First-principles data

PrGeO (space group R-3m, No. 166) | r2SCAN | cell volume per atom: 20.1 Å^3/atom
Ba3Mn2O8 (space group R-3m) | r2SCAN | cell volume per atom: 15.6 Å^3/atom [lab value: volume = 15.53 Å³/atom (295 K, diffraction)]
BaTlPb2 (space group P4/mmm) | r2SCAN | cell volume per atom: 33.3 Å^3/atom
orthorhombic perovskite calcium zirconium oxide | r2SCAN | cell volume per atom: 12.9 Å^3/atom [lab value: volume = 12.87 Å³/atom (diffraction)]
In2SiTe (space group I-42d) | r2SCAN+rVV10 | cell volume per atom: 31.5 Å^3/atom
PtCdBi (space group F-43m, No. 216) | r2SCAN+rVV10 | cell volume per atom: 23.1 Å^3/atom
Rb3Cd7 (space group Cmmm, No. 65) | r2SCAN | cell volume per atom: 34.6 Å^3/atom
Na2AuSb (space group Cmcm, No. 63) | r2SCAN | cell volume per atom: 25.7 Å^3/atom [lab value: volume = 25.62 Å³/atom (diffraction)]
ordered AgIn0.5Ga0.5Te2 (space group I-4, No. 82) | r2SCAN+rVV10 | cell volume per atom: 31.8 Å^3/atom
Ti3Sn (space group Pm-3n) | r2SCAN | cell volume per atom: 18.3 Å^3/atom
BiIn3Te2 (space group P3m1, No. 156) | r2SCAN+rVV10 | cell volume per atom: 36.5 Å^3/atom
Ba3AlSb3 (space group Cmce, No. 64) | r2SCAN+rVV10 | cell volume per atom: 38.5 Å^3/atom
MnMo2S4 (space group C2/m, No. 12) | r2SCAN | cell volume per atom: 17.1 Å^3/atom
V3CAs (space group Cmcm) | r2SCAN | cell volume per atom: 12.0 Å^3/atom [lab value: volume = 12.21 Å³/atom (diffraction)]
HgTeO4 (space group P2/c, No. 13) | HSE06 | cell volume per atom: 14.9 Å^3/atom
ordered In0.5Ga1.5O3 (space group Cm, No. 8) | HSE06 | cell volume per atom: 11.8 Å^3/atom
ScAg5 (space group C2/m, No. 12) | r2SCAN | cell volume per atom: 17.9 Å^3/atom
Sr2RhO4 (distrontium rhodate) (space group I4_1/acd, No. 142) | r2SCAN | cell volume per atom: 13.7 Å^3/atom
DyCo4B (space group P6/mmm, No. 191) | r2SCAN | cell volume per atom: 12.2 Å^3/atom
Y10Sn3Te3 (space group P-62m) | r2SCAN+rVV10 | cell volume per atom: 27.6 Å^3/atom
Zr10Ga3Bi3 (space group P-62m, No. 189) | r2SCAN | cell volume per atom: 22.0 Å^3/atom
MgGaVO4 (space group P4_122, No. 91) | r2SCAN+U | cell volume per atom: 10.3 Å^3/atom
Na6Cu9(PO4)8 (space group P-1, No. 2) | r2SCAN+U | cell volume per atom: 11.4 Å^3/atom [lab value: volume = 11.40 Å³/atom (diffraction)]
Ni5Zn2Sn (space group I4/mmm) | r2SCAN | cell volume per atom: 12.1 Å^3/atom
Sc4Zn (space group C2/m, No. 12) | r2SCAN | cell volume per atom: 22.6 Å^3/atom
1T-silicon ditelluride (space group P-3m1, No. 164) | optB86b-vdW | cell volume per atom: 27.6 Å^3/atom
Pb3GeO8 (space group Immm, No. 71) | r2SCAN | cell volume per atom: 12.8 Å^3/atom
NiIn2GeO6 (space group P2_1/c, No. 14) | r2SCAN+U | cell volume per atom: 10.5 Å^3/atom
NaFe4As12 (space group Im-3, No. 204) | r2SCAN | cell volume per atom: 17.0 Å^3/atom
Fe4GeAs3 (space group R3, No. 146) | r2SCAN | cell volume per atom: 14.6 Å^3/atom
Rb2AgScCl6 (space group Fm-3m) | r2SCAN | cell volume per atom: 27.8 Å^3/atom
Ni3AlO6 (space group R3, No. 146) | r2SCAN+U | cell volume per atom: 9.0 Å^3/atom